Simulation summary

| Compound | Symmetry | Case | measured | Functional | Remark | Calculated energy band gap [eV] |
|---|---|---|---|---|---|---|
| Sb₂WO₆ | #12 | - | Sb2WO6 (P-1): band gap = 2.42 eV (nanostructure, UV-vis absorption edge of a suspension) | PBEsol | - | 1.37 |
| Mn₂CP₂O₂ | #12 | - | - | HSE06 | - | 0.00 |
| ordered In₀.₅Al₀.₅P₀.₅Sb₀.₅ | #17 | - | - | PBE0-1/3 | - | 2.00 |
| CaPb₂Hf₃O₉ | #65 | under 4.5 GPa | - | DSH | doubtful: the k-points may have missed a band edge, or a crossing of bands | 4.97 |